When cubic HfZrRuCo (F-43m) is calculated with PBEsol, the lowest optical phonon at the zone centre (negative if imaginary) is 161.4 cm⁻¹. We ran r²SCAN on the point defect Va_Pt× (next to 8 Pt and 4 Y) in tetragonal YCrPt6 (P4/mmm) (32-atom cell) and found that its density of states within about 0.4 eV of the Fermi level is 0.886 states/eV per atom, its spin polarisation near the Fermi level is 32.58 %, its net spin moment of the cell is 11.62 μB and its largest spin moment on one atom is 3.264 μB. When Zr substituting for Ga in L12 Fe3Ga (Pm-3m) (1 in 8) is calculated with AM05, the density of states within about 0.4 eV of the Fermi level is 0.770 states/eV per atom, the spin polarisation near the Fermi level is -37.65 %, the net spin moment of the cell is 54.01 μB and the largest spin moment on one atom is 2.301 μB. When the point defect Ga_Si in orthorhombic YCuSi (Pmmm) (1 in 8) is calculated with PBEsol, the density of states within about 0.4 eV of the Fermi level is 0.513 states/eV per atom. We ran PBEsol on monoclinic Zr3W3N4 (C2) (remark: without LO-TO splitting) and found that its highest zone-center phonon is 641 cm⁻¹. When the (010) face of orthorhombic Ta5Pd (Cmmm) (13.5 Å film) is calculated with PBEsol, the work function is 4.77 eV. When NaCl is calculated with LDA, the volume is 20.7 Å³ per atom. As measured, it has a volume of 22.43 Å³/atom (diffraction). We ran HSE06 on the point defect Va_Ag× in tetragonal KAg2SbSe4 (I-42m) (32-atom cell, from the pure elements) (remark: doubtful: it includes the strain energy of another functional's geometry) and found that its formation energy is 0.97 eV. We ran LDA on the (010) surface of Ga5P3As2 (Imm2) (9.8 Å film) (remark: doubtful: it includes the strain energy of another functional's geometry) and found that its surface energy is 0.86 J/m². When hexagonal YAu2In (P6_3/mmc) is calculated with PBEsol (remark: without LO-TO splitting), the highest zone-center phonon is 163 cm⁻¹. We ran rev-vdW-DF2 on the point defect Br_i× in trigonal HgBr2 (P-3m1) (27-atom cell, Br-rich) and found that its formation energy is 1.02 eV. When the point defect Pd_Al× in tetragonal Mg5PdAl (P4/mmm) (56-atom cell, from the pure elements) is calculated with mBEEF (remark: doubtful: it includes the strain energy of another functional's geometry), the formation energy is -1.58 eV. When a (100) film of ScIn4N5 (about 7 Å thick ({310} on the underlying cubic axes), with Ga for the outermost In) is calculated with HSE06, the theoretical band gap is 0.78 eV. When triclinic In5Al2Sb7 (P1) is calculated with r²SCAN, the lattice constant a is 6.445 Å, the lattice constant b is 7.886 Å and the lattice constant c is 10.18 Å. When the point defect Ir_Ga× in orthorhombic Hf5IrGa2 (Fmmm) (32-atom cell) is calculated with PBEsol, the density of states within about 0.4 eV of the Fermi level is 0.976 states/eV per atom. We ran rev-vdW-DF2 on the point defect Pd_Rh in cubic NbRhNi4 (F-43m) (1 in 4) and found that its density of states within about 0.4 eV of the Fermi level is 1.100 states/eV per atom. When the (110) face of orthorhombic NaAlF4 (Cmcm) (10.6 Å film) is calculated with vdW-DF2, the ionization energy is 8.54 eV. We ran PET-OMat-S (machine-learned potential) on rhombohedral Co2Pd2Ni (R3m) and found that its lowest optical phonon at the zone centre (negative if imaginary) is 66.41 cm⁻¹. When the point defect Sr_Sb× in triclinic Sr2SbSnAs (P-1) (30-atom cell, from the pure elements) is calculated with optB88-vdW (remark: doubtful: it includes the strain energy of another functional's geometry), the formation energy is 0.94 eV. When a neutral O vacancy (site 2 of 3) in FeSO4 (Pmn21) (24-atom cell) is calculated with PBEsol+DMFT (remark: not the ground state), the largest lasting moment of a d shell in the paramagnet is 3.888 μB and the largest instantaneous moment of a d shell is 3.903 μB. We ran MACE-MPA-0 (machine-learned potential) on monoclinic K2VBr6 (C2/m) and found that its volume is 33.9 Å³ per atom. We ran PBEsol on Mo substituting for V in VPd4Cu3 (Pmma) (1 in 4) and found that its substitution energy is 0.87 eV. When the (110) face of tetragonal NbMo2 (I4/mmm) (6.7 Å film) is calculated with HISS (remark: doubtful: it includes the strain energy of another functional's geometry), the surface energy is 3.41 J/m². When the (100) face of tetragonal Cr2As (P4/nmm) (5.2 Å film) is calculated with MS0 (remark: doubtful), the theoretical band gap is 0.00 eV.